| Compound | Space group | System | Method | Remark | Average volume per atom [Å3/atom] | experiment |
|---|---|---|---|---|---|---|
| Pt10Zn3Sn3 | Amm2 | biaxially strained by -2.4% in the (100) plane | DFT-PBEsol | - | 15.4 | - |
| Bi2SSeTe | R3m | R3m order with 100% unlike pairs | PBE+D3(BJ) | - | 28.8 | - |
| HfZrN2 | P-6m2 | +2.4% biaxial strain in the (0001) plane | LAK | - | 12.6 | - |
| TiSnO4 | F-43m | - | rigid-ion Morse (force field) | - | 26.0 | - |
| Si2CN4 | Aea2 | biaxially strained by -1.2% in the (001) plane | PET-MAD-S 1.6 (machine-learned potential) | - | 12.9 | - |
| PdAgCu2 | P4/mmm | biaxially strained by -0.75% in the (001) plane | DFT-PBEsol | - | 13.5 | - |
| Mg2SSe | R-3m | biaxially strained by -2.4% in the (11-20) plane | PET-OMat-S (machine-learned potential) | - | 18.7 | - |
| Co2Cu | P-3m1 | biaxially strained by -2% in the (0001) plane | MACE-MPA-0 (machine-learned potential) | - | 11.0 | - |
| RuAg | Cmmm | - | DFT-PBEsol | - | 15.1 | - |
| GeSi3 | P3m1 | - | DFT (LDA) | - | 20.0 | - |
| WMoN2 | Pmm2 | -1.5% uniaxial strain along [100] | DFT-PBE | - | 10.2 | - |
| HfWC2 | P4/mmm | - | PET-OMAD-S (machine-learned potential) | - | 11.1 | - |
| Al4PAs3 | Fmm2 | - | MACE-MPA-0 (machine-learned potential) | - | 22.7 | - |
| 4H-SiC | P6_3mc | biaxially strained by +1.5% in the (0001) plane | DFT (LDA) | - | 10.5 | unstrained SiC (R3m): volume = 10.33 Å³/atom (diffraction) |
| diamond cubic Sn | - | - | SCAN | - | 34.9 | volume = 34.19 Å³/atom (diffraction) |
| Ti3ZrNb2N6 | P3m1 | - | DFT-r2SCAN | - | 10.4 | - |
| CuAlAsCl | R3m | -1.2% biaxial strain in the (0001) plane | DFT-PBEsol | - | 20.9 | - |
| Ti2CuZnSi4 | P-4m2 | +2.4% biaxial strain in the (110) plane | PET-OMAD-S (machine-learned potential) | - | 14.0 | - |
| FeCoSi4 | R-3m | biaxially strained by +1.2% in the (0001) plane | DFT-PBEsol | - | 12.9 | - |
| Y5Cr2B7 | Cmmm | - | DFT-PBE | - | 15.8 | - |
| Lu2GaP3 | P-6m2 | - | PET-OMat-S (machine-learned potential) | - | 20.3 | - |
| GaSc5N6 | Amm2 | - | PET-OMAD-S (machine-learned potential) | - | 12.8 | - |
| VMo2NbO8 | Pmmm | under 12 GPa pressure | DFT-r2SCAN | doubtful | 10.5 | - |
| NaHNb2O6 | R3 | - | DFT-PBE | - | 12.3 | - |
| RbH | P6_3/mmc | - | DFT (LDA) | - | 29.5 | RbH (Fm-3m): volume = 27.50 Å³/atom (diffraction) |
| Hf3ZrSe8 | P-4m2 | at 12 GPa | DFT-PBE | - | 21.4 | - |
| Mg3Al4 | C2/m | biaxially strained by -1% in the (001) plane | DFT (LDA) | - | 17.9 | - |
| Cd5STe4 | R3m | - | Stillinger-Weber (force field) | - | 32.0 | - |
| Pd3Pt3GeSi2 | P-6 | - | MACE-MPA-0 (machine-learned potential) | - | 15.0 | - |
| InGaAl3P5 | Imm2 | biaxially strained by +2.4% in the (010) plane | PBE+D4 | - | 22.0 | - |
| Cd3ZnSe3Te | P3m1 | - | DFT-PBEsol | - | 28.2 | - |
| K2TaSbO6 | Fm-3m | under 9 GPa pressure | DFT-PBEsol | - | 12.1 | - |